DFT results

Nb3TeI7 (P3m1), +0.8% uniaxial strain along [11-20] / PET-OMAD-S+D3(BJ) (machine-learned potential) / atomic volume 28.8 Å^3/atom
BiSe2 (P-1), at 3 GPa / rVV10 / atomic volume 27.8 Å^3/atom
ZrMo2SiC4 (P3m1) / PET-OMAD-S (machine-learned potential) / atomic volume 12.7 Å^3/atom
CH6N3O4Re (P-1) / r2SCAN+D3(BJ) / atomic volume 9.9 Å^3/atom; vs observed: volume = 10.30 Å³/atom (100 K, diffraction)
Zr3TiTa2Ge4 (Amm2) / r2SCAN+rVV10 / atomic volume 17.7 Å^3/atom
Pd2Pt6In (Imm2), +1.5% biaxial strain in the (100) plane / HSE06 / atomic volume 15.5 Å^3/atom
PtNb2S6 (C2/m), +2.4% biaxial strain in the (001) plane / r2SCAN+D3(BJ) / atomic volume 20.0 Å^3/atom
TlMgSbBr6 (P312), at 1 GPa / SevenNet-0 (machine-learned potential) / atomic volume 34.4 Å^3/atom
LiCu3 (Pm-3m) / r2SCAN+SOC / atomic volume 11.5 Å^3/atom
BaSmFe2O5 (P4/mmm) / SevenNet-0 (machine-learned potential) / atomic volume 13.8 Å^3/atom
PbB2ZrO6 (R-3), at 8 GPa / PBEsol / atomic volume 11.5 Å^3/atom
Sn4SO7 (R3) / PET-OMat-S (machine-learned potential) / atomic volume 12.6 Å^3/atom
Ti2NbVSi4 (Pmmm), -4.5% biaxial strain in the (010) plane / r2SCAN / atomic volume 13.6 Å^3/atom
NiAgAl2 (Fm-3m) / r2SCAN / atomic volume 13.8 Å^3/atom
Si7Ge2Sn5 (R3m), at 4 GPa / PBEsol / atomic volume 23.9 Å^3/atom
NaZn4As3 (R-3m), +0.8% uniaxial strain along [11-20] / HSE06 / atomic volume 20.7 Å^3/atom; vs observed: unstrained NaZn4As3 (R-3m): volume = 20.61 Å³/atom (200 K, diffraction)
B1 TaC, +1.6% uniaxial strain along [110] / HSE06 / atomic volume 11.1 Å^3/atom; vs observed: unstrained TaC (Fm-3m): volume = 11.04 Å³/atom (diffraction)
Mn5Ga2Ge (I-4m2), +2% biaxial strain in the (001) plane / PBEsol (remark: not the ground state; doubtful: the cells may be in different spin or electronic states, so their differences needn't come from the stated change) / atomic volume 12.4 Å^3/atom
Ag3Sb2 (Ibam) / PBEsol / atomic volume 21.3 Å^3/atom
Ba2CuBr6 (I4/mmm) / PBEsol / atomic volume 28.7 Å^3/atom
Sn3SiC (Cm) / PBEsol / atomic volume 23.1 Å^3/atom
In4Te2SeS (R3m), +0.75% biaxial strain in the (0001) plane / vdW-DF3-opt1 / atomic volume 31.3 Å^3/atom
CoIn4Cu5 (P3m1) / r2SCAN / atomic volume 17.1 Å^3/atom
C7H12Cl6N6O6 (C2), at 2 GPa / HSE06+D3(BJ) / atomic volume 10.8 Å^3/atom; vs observed: C7H12Cl6N6O6 (C2) at ambient pressure: volume = 12.30 Å³/atom (295 K, diffraction)